Simulation summary

r²SCAN gives a neutral Pd-site vacancy in Pd₄Hf₃Mg (space group P4/mmm) (32-atom simulation cell) a density of states within about 0.4 eV of the Fermi energy of 0.765 states/eV per atom.

r²SCAN gives the (110) surface of RhPtPd2Ga2 (space group Pmc21) (10.8 Å film) a work function φ of 4.76 eV.

GGA-PBEsol predicts that a neutral F-site vacancy (next to 3 Li and 1 Mn) in MnLi₂F₅ (space group C2/c) (32-atom simulation cell) (remark: doubtful: the moment doesn't fit the electron count, so bands are partly filled on this k-mesh) has a net spin magnetic moment per cell of 0.788 Bohr magnetons and a largest local magnetic moment (spin contribution) of 4.008 Bohr magnetons.

GGA-PBEsol gives CoTa₄Si (space group P4/mcc) an elastic modulus C33 of 411.8 GPa, an elastic modulus C44 of 133.5 GPa, a ν_H of 0.261, a polycrystalline longitudinal sound velocity of 5.266 km/s, a polycrystalline transverse sound velocity of 2.994 km/s and a θ_D from elastic constants of 397.0 K. Experimentally, it has a Debye temperature of 346 K (polycrystal, calorimetric, heat capacity at 0.6-10 K).

HISS predicts that a (010)-oriented slab of CoPtGe (approximately 9 Å thick, indexed in the unit cell of the ordered structure) has a theoretical E_gap of 0.00 eV.

HSE03 gives IrMgGe(100) (space group P4/nmm) (12.2 Å thick layer) (remark: doubtful: it includes the strain energy of another functional's geometry) a surface energy γ of 1.37 J/m2.

GGA-PBEsol gives Hg at the Ag position (site 1 of 2) in HfAg₂Fr₂Se₄ (space group C2) (1 out of 8) (remark: doubtful: the moment doesn't fit the electron count, so bands are partly filled on this k-mesh) a net spin magnetic moment per cell of 0.502 Bohr magnetons and a largest local magnetic moment (spin contribution) of 0.104 Bohr magnetons.

OFR2 predicts that CsRbOsO4 (space group I-4) has an atomic volume of 25.8 Å³/atom.